Calculated properties

## (001) arsenopyrite-type FeAsSe surface, 10.8 Å thick
LDA results
remark: doubtful: it includes the strain energy of another functional's geometry
surface energy: 1.30 J/m²

## CsAgSe4 [No. 19]
r²SCAN results
lattice constant a: 5.855 Å
lattice constant b: 9.259 Å
lattice constant c: 14.10 Å
expt.: a = 5.855, b = 9.09, c = 13.885 Å (diffraction, on the paper's own axes)

## Sr2CN2ClBr [No. 8]
SevenNet-0 (machine-learned potential) results
bulk modulus: 36 GPa

## (100) Co4Pt3 surface [No. 139], 4.0 Å thick
r²SCAN results
net magnetic moment: 1.39 μB per atom

## Pt2AgZn2 [No. 127]
r2SCAN+SOC results
density of states within about 0.2 eV of the Fermi level: 0.258 states/eV per atom

## Sc3ZnGa3Ge2 [No. 189]
LDA results
density of states within about 0.2 eV of the Fermi level: 0.470 states/eV per atom

## (11-20) LaAg2Zn surface [No. 166], 11.4 Å thick
PET-OMat-S (machine-learned potential) results
surface energy: 0.78 J/m²

## RuAgO4 [No. 2]
PBEsol+DMFT results
calculated band gap: 0.00 eV

## MgTi2Ga2 [No. 127]
PET-MAD-S 1.6 (machine-learned potential) results
volume: 16.9 Å³ per atom

## LiAgAl2S4 [I-4], P substituting for S, 1 in 16
HSEsol results
calculated widest gap near the Fermi level: 2.044 eV
calculated gap between filled and empty levels: 1.279 eV
net spin moment of the cell: 1 μB
largest spin moment on one atom: 0.383 μB

## (100) BaCdBiF surface [No. 129], 9.3 Å thick
PBEsol results
surface energy: 0.50 J/m²

## (10-10) AuPd2InSn2 surface [No. 164], 7.9 Å thick
r²SCAN results
mean distance to the nearest neighbour: 2.650 Å
distance between the film's outermost nuclei: 6.681 Å
shortest distance between two atoms: 2.594 Å

## Rh4Ni5 [I4/mmm], (100) surface, 7.7 Å film
r²SCAN results
mean distance to the nearest neighbour: 2.468 Å
distance between the film's outermost nuclei: 6.409 Å
shortest distance between two atoms: 2.361 Å

## MnV2B4 [No. 44]
r²SCAN results
density of states within about 0.4 eV of the Fermi level: 0.356 states/eV per atom
spin polarisation near the Fermi level: 5.66 %
largest spin moment on one atom: 2.488 μB
energy of mixing from Mn3B4 and V3B4 in the Immm structure: -10.47 meV/atom

## Ca2RhIn3 [R-3m], neutral Ca-on-Rh antisite, 24-atom cell
PBEsol results
density of states within about 0.4 eV of the Fermi level: 0.519 states/eV per atom

## La2Au3Ga5 [No. 115], neutral La antisite on the Ga site (site 1 of 4), 30 atoms per supercell
r²SCAN results
density of states within about 0.4 eV of the Fermi level: 0.427 states/eV per atom

## (010) CaLa2Pt2PdSn3 surface [No. 38], 13.1 Å thick
HISS results
remark: doubtful: it includes the strain energy of another functional's geometry
surface energy: 1.16 J/m²

## Cd5ZnS3Te3 [No. 8], neutral interstitial Cd, 36 atoms per supercell
PBEsol results
remark: doubtful
net spin moment of the cell: 0.213 μB
largest spin moment on one atom: 0.048 μB

## hexagonal Sb2Te [No. 164], Lu at the Sb position (site 1 of 3), substituted fraction x = 1/24
optB88-vdW results
density of states within about 0.4 eV of the Fermi level: 0.256 states/eV per atom

## V2Pt3 [No. 139], neutral B in an interstitial position, 25-atom supercell, Pt-rich conditions
PBEsol results
formation energy: 0.99 eV

## (11-20) ZrNb3N4 surface [No. 187], 6.0 Å thick
SevenNet-0 (machine-learned potential) results
surface energy: 1.69 J/m²

## Mg4Al3GaS10 [No. 8]
r2SCAN+D3(BJ) results
remark: doubtful
mean electron effective mass: 0.38 electron masses

## Ca6CuPd2Au3 [No. 65]
PBEsol results
formation energy: -0.59 eV per atom

## Lu6IrO12 [No. 148]
HSE06 results
net magnetic moment: 0.16 μB per atom